orthorhombic FeTe₂, -1% [010] uniaxial strain
functional: PBE
cell volume per atom: 21.2 Å3/atom
lab value: unstrained FeTe2 (Pnnm): volume = 21.44 Å³/atom (diffraction)